DFT (LDA) predicts that rock-salt SnS (Fm-3m) has a volume of 23.1 Å³ per atom. Experimentally, it has a volume of 24.39 Å³/atom (diffraction).
HSE06@PBE predicts that Zn2SeTe (P-4m2, tetragonal) has a calculated smallest direct gap of 1.695 eV. When ZnSe0.5Te0.5 (alloy, F-43m) is measured, the band gap is 2.12 eV.
r2SCAN+rVV10 gives Bi2PCl (P3m1, trigonal) a density of states within about 0.4 eV of the Fermi level of 0.365 states/eV per atom.
HSE03 predicts that MgSr2TeO6 (P4/mmm) (at 2 GPa) has a calculated band gap of 0.19 eV.